First-principles data

When RbK2P (space group No. 225) is calculated with vdW-DF3-opt1, the E_form is -0.29 eV per atom. We ran HSEsol on L21 YPd2Sn (at 5 gigapascals) and found that its calculated band-gap energy is 0.00 eV. In the lab, YPd2Sn (Fm-3m) at ambient pressure shows a band gap of 0 eV (a metal, no gap). We ran HSE on CaGd2InS (space group No. 123) (remark: not the ground state) and found that its elastic stiffness coefficient c13 is 11.74 GPa, its elastic stiffness coefficient c33 is 120.4 GPa, its elastic stiffness coefficient c44 is 22.93 GPa, its largest local spin magnetic moment μ_spin is 7.179 Bohr magnetons, its Poisson's ratio ν_H in the Hill approximation is 0.242 and its v_L (polycrystal) is 4.181 km/s. We ran PET-OMAD-S (machine-learned potential) on half-Heusler ScPdBi (space group No. 216) and found that its v_L (polycrystal) is 4.021 km/s, its speed of sound (shear waves, polycrystal) is 2.126 km/s and its θ_D from elastic constants is 252.3 K. When Hf4TaW3Si4 (space group No. 121) is calculated with PET-OMat-S (machine-learned potential), the bulk modulus B_0 is 187 GPa. We ran r²SCAN on CsRb5Au2Br4 (space group No. 12) (ε_biax = -1.5% in the (001) plane) and found that its ε(0) is 5.2. We ran AM05 on SrAs2 (space group No. 11) and found that its volume per atom is 25.4 A^3/atom. We ran HSE12 on Mo2VRh (space group No. 123) (keeping the Ta2VRh lattice) and found that its calculated band-gap energy is 0.00 eV.